Simulation summary

Crystal, Symmetry, System, Method, Calculated band gap [eV], observed
tetragonal Zn2InPN4, "I-4, No. 82", -, hybrid DFT (HSE06), 2.79, -
LaYO4, P1, -, DFT (r2SCAN), 2.85, -
rhombohedral Ba3Sc4O9, "R3, No. 146", cell parameters taken from Ba3Y4O9, DD-r²SCANH+SOC, 5.79, -
chalcopyrite zinc tin arsenide, "I-42d, No. 122", uniaxially strained by -0.8% along [001], evGW0@r²SCAN, 0.64, "unstrained ZnSnAs2 (I-42d): band gap 0.7 eV (polycrystal, thermal gap from Arrhenius slope of high-temperature conductivity)"
Cs3NaAu2AsP, Pm, -, hybrid DFT (HSE06), 0.87, -
tetragonal LuSc2InN, "P4/mmm, No. 123", -, AM05, 0.00, -
zinc-blende BP, F-43m, -2% uniaxial strain along [110], B1WC, 1.84, unstrained BP (F-43m): band gap 2.0 eV (300 K)
monoclinic Ca2AlGaO5, "Cm, No. 8", -, hybrid DFT (HSE06), 4.67, -
monoclinic Pt4Si3Ge, "Pm, No. 6", -, DFT (r2SCAN), 0.00, -
orthorhombic NbW3Si8, "Pmmm, No. 47", -, HSE12s, 0.00, -
orthorhombic NH4At, "Imm2, No. 44", "+2% biaxial strain in (001), no Poisson relaxation", PBEsol0, 4.40, -
tetragonal Fr2RbH3, "I4/mmm, No. 139", (100) in-plane biaxial strain of -3%, hybrid DFT (HSE06), 3.01, -
Sr3CaSe4, Cmmm, -, evGW@r²SCAN, 4.04, -
triclinic ZnC4H4SeS3, "P1, No. 1", -, mTASK, 3.01, -
CdMg2Zn2STe4, Cm, -, HSE12, 2.48, -
ZnV2O6, Amm2, -, DD-r²SCANH, 4.50, "ZnV2O6 (C2/m): band gap 2.09 eV (powder, diffuse reflectance)"